Simulation summary

trirutile lithium hexafluorotitanate was studied in HSE06, where its calculated Eg (direct) equals 6.79 eV.
thortveitite-type Mg2As2O7 (space group C2/m) was studied in HSE06, where its calculated Eg (direct) equals 5.56 eV.
cesium thallium tantalum sulfide (Cs2TlTaS4) (space group Aem2, no. 39) was studied in HSE06, where its calculated Eg (direct) equals 3.55 eV.
rubidium antimonide (Rb3Sb7) (space group R3m, no. 160) was studied in HSEsol, where its calculated Eg (direct) equals 1.75 eV, its theoretical density equals 4.27 g cm⁻³ and its decomposition energy (negative if stable) equals 46 meV per atom.
CoMnSe2 (space group P-4m2) was studied in HSE06, where its calculated Eg (direct) equals 2.36 eV.
Within HSE06, Tl2MnSe2 (space group C2/m) is found to have a calculated Eg (direct) of 1.68 eV.
Re3S2Br5 (space group I4, no. 79) (no spin) was studied in GGA-PBE, where its calculated Eg (direct) equals 1.82 eV.
Within HSE06, rubidium sodium telluride (RbNaTe) (space group P4/nmm, no. 129) is found to have a calculated Eg (direct) of 2.77 eV.
TlAl2TeBr5 (space group P-1) was studied in HSEsol, where its calculated Eg (direct) equals 4.53 eV, its calculated fundamental gap including spin–orbit effects equals 4.16 eV, its theoretical density equals 4.08 g cm⁻³ and its decomposition energy (negative if stable) equals 15 meV per atom.
Experiment gives SrGa2Te4 (I4/mcm) a band gap of 0.93 eV (powder, 295 K, diffuse reflectance). strontium gallium telluride (SrGa2Te4) (space group Cccm, no. 66) was studied in HSE06, where its calculated Eg (direct) equals 1.23 eV.
MgV3O4 (space group P4/mmm) was studied in r2SCAN+U, where its calculated Eg (direct) equals 2.24 eV.
mercury cadmium fluoride (Hg2CdF4) (space group R-3m, no. 166) was studied in GGA-PBE, where its calculated Eg (direct) equals 2.56 eV.